GaAl2P2As (space group I-4m2), +4.5% (001) biaxial strain by r2SCAN+D3(BJ) => volume per atom 22.0 Å3/atom
BeAg2GeS4 (space group I-42m) by GGA-PBEsol => volume per atom 19.2 Å3/atom
chalcopyrite CuGaSe2, +0.75% (110) biaxial strain by GGA-PBEsol => volume per atom 21.7 Å3/atom [experiment: unstrained CuGaSe2 (I-42d): volume 21.76 Å³/atom (293 K, diffraction)]
Mg2SiO4 (space group I-42d), at a pressure of 6 GPa by PET-OMAD-S (machine-learned potential) => volume per atom 10.4 Å3/atom [experiment: Mg2SiO4 (Pnma) at ambient pressure: volume 10.37 Å³/atom (diffraction)]
NbRu3 (space group P63/mmc) by HSEsol+SOC => volume per atom 14.0 Å3/atom
ZnTe (space group P63mc), at 2 GPa by LDA => volume per atom 25.8 Å3/atom [experiment: ZnTe (F-43m) at ambient pressure: volume 28.22 Å³/atom (diffraction)]
CaBePH (space group P3m1) by LDA => volume per atom 12.6 Å3/atom
Ti6AgAu (space group Pm-3) by HISS => volume per atom 16.4 Å3/atom